RbAl(NH2)4 (P4/n): calculated and measured properties

### Volume
| source | value | notes |
|---|---|---|
| expt. | 10.55 Å³/atom | diffraction |
| r²SCAN+rVV10 | 9.25 Å³/atom | calculated |
| SevenNet-l3i5+D3(BJ) (machine-learned potential) | 9.74 Å³/atom | calculated |
| DFT-PBEsol | 9.449 Å³/atom | calculated |

### Lattice constant c
| source | value | notes |
|---|---|---|
| expt. | 5.386 Å | - |
| DFT-PBEsol | 5.181 Å | calculated |

### Highest zone-center phonon (calculated without LO-TO splitting)
| source | value | notes |
|---|---|---|
| expt. | 3400 cm⁻¹ | infrared spectroscopy |
| r²SCAN+rVV10 | 3552 cm⁻¹ | calculated |

### Lattice constant a
| source | value | notes |
|---|---|---|
| expt. | 7.406 Å | diffraction |
| DFT-PBEsol | 7.146 Å | calculated |